Simulation summary

Compound & Symmetry & System & Theory & Result & lab value \\
\hline
Ga$_3$AlBP$_5$ & R3m & - & GGA-PBEsol & incompressibility 93 GPa & - \\
Ta2Se & P4/nmm & -1% biaxial strain in the (001) plane & HSE06+D3(BJ) & electronic DOS in a window of about ±0.2 eV centered on the Fermi energy 0.366 states/eV per atom; strain-induced change in total energy 4.674 meV per atom; mean in-plane normal stress in the tension-positive convention -4.505 GPa & - \\
Mg$_2$Ta$_2$Sc & I4/mmm & - & LDA & average volume per atom 18.8 Å³ per atom & - \\
La$_4$AgSe$_7$ & C2/m & - & r²SCAN & calculated band-gap energy 0.00 eV & - \\
Hf5Zn4Al & P4/mmm & - & HSE & average volume per atom 18.2 Å³ per atom & - \\
Cd$_6$HgSe$_7$ & R3m & - & r²SCAN & calculated density 5.836 g/cm^3; average nearest-neighbor distance 2.660 angstrom; lattice parameter along the a axis 4.347 angstrom; c-axis lattice parameter 74.47 angstrom; mean bond length between the Se site and its 4 nearest neighbours 2.661 angstrom & - \\
In$_2$GaBP$_4$ & I$\bar{4}$2m & - & PET-OMAD-S (machine-learned potential) & elastic modulus C$_{44}$ 54.18 GPa; Poisson's ratio (Voigt–Reuss–Hill average) 0.284; Vickers hardness H$_V$ from an empirical formula 6.336 GPa; polycrystalline longitudinal elastic wave velocity v$_l$ 5.547 km s⁻¹; isotropic aggregate V$_S$ 3.047 km s⁻¹; Θ$_D$ (elastic) 372.9 K & - \\
Na$_2$BeGeAs$_2$ & P3m1 & - & HSE & average volume per atom 21.5 Å³ per atom & - \\
Pb$_4$Sn$_2$S$_3$Se$_3$ & Cm & -1.5% biaxial strain in the (100) plane, other dimensions held & GGA-PBEsol & calculated band-gap energy 0.00 eV & - \\
AgAu$_3$Hg$_4$S$_4$ & P$\bar{1}$ & - & HSE & calculated E$_g$^dir 1.981 eV & - \\
ordered Mg$_{0.25}$Hg$_{0.75}$S & R3m & - & r²SCAN & hole eff. mass (directional harmonic avg.) 0.152 m_0 & - \\
PtVGeSi & P4mm & - & PET-OMat-S (machine-learned potential) & average volume per atom 14.8 Å³ per atom & - \\
2H beta-GaSe & - & -2% uniaxial strain along [11-20] & SCAN0 & calculated band-gap energy 2.92 eV & unstrained GaSe (P63/mmc): band gap = 2.0 eV \\
BaPtSi$_3$ & I4mm & -4.5% biaxial strain in the (001) plane, other dimensions held & revTPSS & calculated band-gap energy 0.00 eV & unstrained BaPtSi3 (I4mm): band gap = 0 eV (a metal, no gap) \\
ZrRuCoGa & F$\bar{4}$3m & - & r²SCAN & lattice parameter along the a axis 6.146 angstrom; calculated density 9.182 g/cm^3; average nearest-neighbor distance 2.661 angstrom & - \\
LaPdZn & Pnma & - & HSE & electronic DOS in a window of about ±0.4 eV centered on the Fermi energy 0.510 states/eV per atom & - \\